Ta5S8 [C2/m] was studied in rev-vdW-DF2, where its computed E_gap equals 0.00 eV.
Within SOGGA, a (010)-oriented Ba5ZnIn2 surface [Pbam] (21.2 Å film) is found to have an E_vac − EF of 2.10 eV.
Within r2SCAN+rVV10, a substitutional silicon impurity at the aluminum site (Si_Al) in In4AlP4As [I-4m2] (1 in 5) (remark: doubtful) is found to have a substitution energy E_sub of 2.12 eV.
Fe substituting for Ti in Ti2Rh [I4/mmm] (1 in 18) was studied in rMS-RPBEl, where its density of states within about 0.4 eV of the Fermi energy equals 0.676 states/eV per atom, its spin polarization ratio near the Fermi energy equals 10.19 %, its net μ_spin per cell equals 2.844 Bohr magnetons and its max. atomic spin moment ms equals 2.823 Bohr magnetons.
a (11-20)-oriented Sn4GeTe5 surface [R-3m] (8.8 Å film) was studied in mBEEF, where its IP equals 4.64 eV.
Within HSE06, a sheet of InSiTe3 is found to have a lattice constant a of 7.078 Å, an average nearest-neighbor distance of 2.565 Å, a thickness between the outermost atoms of 3.763 Å and a mean nearest-neighbour distance of Te of 2.505 Å.
a (010)-oriented Ti2NbMo3 surface [Amm2] (4.4 Å film) was studied in PBEsol, where its surface energy per unit area equals 2.55 J m⁻².
a (001)-oriented ZrPdSb surface [Pnma] (15.8 Å film) was studied in HSE06, where its computed E_gap equals 0.00 eV.
A neutral Ni vacancy in Mg2Ni3B [R-3m] (24-atom cell) was studied in mBEEF, where its density of states within about 0.4 eV of the Fermi energy equals 0.484 states/eV per atom.
Within HSE06, a substitutional rhodium impurity at the cobalt site (Rh_Co) in ScCoSn4 [Fmmm] (1 in 4) is found to have a density of states within about 0.4 eV of the Fermi energy of 0.358 states/eV per atom.
Pd2Pt3Te [C2/m] was studied in r2SCAN, where its polycrystalline shear modulus in the Voigt-Reuss-Hill approximation equals 31.55 GPa, its Young's modulus (Voigt–Reuss–Hill average) equals 89.53 GPa, its highest Γ-point phonon frequency of the simulation cell equals 193.2 cm⁻¹, its Poisson's ratio (Voigt–Reuss–Hill average) equals 0.419, its longitudinal wave speed cL in a polycrystal equals 3.805 km s⁻¹ and its polycrystalline transverse sound velocity equals 1.421 km s⁻¹.
Within MACE-MPA-0 (machine-learned potential), a (100)-oriented Rh2O3(II)-type Ga2O3 surface (3.7 Å film) is found to have a surface energy per unit area of 1.20 J m⁻².
a (110)-oriented Sc2RuNi surface [P4/mmm] (9.0 Å film) was studied in PBEsol, where its E_vac − EF equals 4.01 eV.
Within HSE06, a substitutional oxygen impurity at the arsenic site (O_As) (site 7 of 8) in InAl3B4As8 [Cm] (1 in 24) is found to have a density of states within about 0.4 eV of the Fermi energy of 0.078 states/eV per atom.
TiNi [Cmcm] was studied in r2SCAN+rVV10, where its average volume per atom equals 13.3 Å^3/atom. Experimentally, TiNi (P21/m) has a volume of 13.69 Å³/atom (diffraction).
Within r2SCAN, a substitutional zirconium impurity at the titanium site (Zr_Ti) (13-fold site) in Ti9In3O2 [P-3m1] (1 in 18) is found to have a lattice constant a of 5.855 Å, a unit-cell parameter c of 7.271 Å, an average nearest-neighbor distance at the doped site of 2.273 Å and a relative change in volume per atom of 1.319 %.
Within OFR2, SrRhPdP2 [I-4m2] is found to have a density of states within about 0.2 eV of the Fermi energy of 0.642 states/eV per atom.
A neutral indium vacancy (V_In) in MgSc2InN [P4/mmm] (30-atom cell, from the pure elements) was studied in r2SCAN+D3(BJ), where its ΔEf equals 3.75 eV.
RbLiTeCl6 [P312] was studied in PBEsol (remark: without LO-TO splitting), where its highest phonon wavenumber at q = 0 (without LO–TO splitting) equals 304 cm⁻¹.
Within r2SCAN, a neutral Co-on-V antisite in VMnCo4Ga2 [R-3m] (32-atom cell) (remark: doubtful) is found to have a density of states within about 0.4 eV of the Fermi energy of 0.484 states/eV per atom, a spin polarization ratio near the Fermi energy of 24.43 %, a net μ_spin per cell of 28.28 Bohr magnetons and a max. atomic spin moment ms of 3.302 Bohr magnetons.
Within r2SCAN+D4, a neutral selenium vacancy (V_Se) (site 1 of 5) in In7GaTe3Se5 [P3m1] (48-atom cell) is found to have a computed widest band gap in the vicinity of the Fermi level of 0.417 eV and a computed highest occupied to lowest unoccupied eigenvalue gap of 0.417 eV.
Within PBEsol, α-RbN3 [I4/mcm] is found to have a stiffness matrix element C44 of 8.78 GPa, a Poisson's ratio (Voigt–Reuss–Hill average) of 0.277, a longitudinal wave speed cL in a polycrystal of 3.440 km s⁻¹, a polycrystalline transverse sound velocity of 1.911 km s⁻¹ and a Debye temperature from elastic constants of 240.5 K.
a (001)-oriented AgAl surface [P2_1/m] (6.6 Å film) was studied in r2SCAN, where its surface energy per unit area equals 0.86 J m⁻².
Within optB86b-vdW, a neutral arsenic vacancy (V_As) (site 3 of 3) in Al7P2As3Sb2 [R3m] (56-atom cell) (remark: doubtful: the moment doesn't fit the electron count, so bands are partly filled on this k-mesh) is found to have a net μ_spin per cell of 0.758 Bohr magnetons and a max. atomic spin moment ms of 0.030 Bohr magnetons.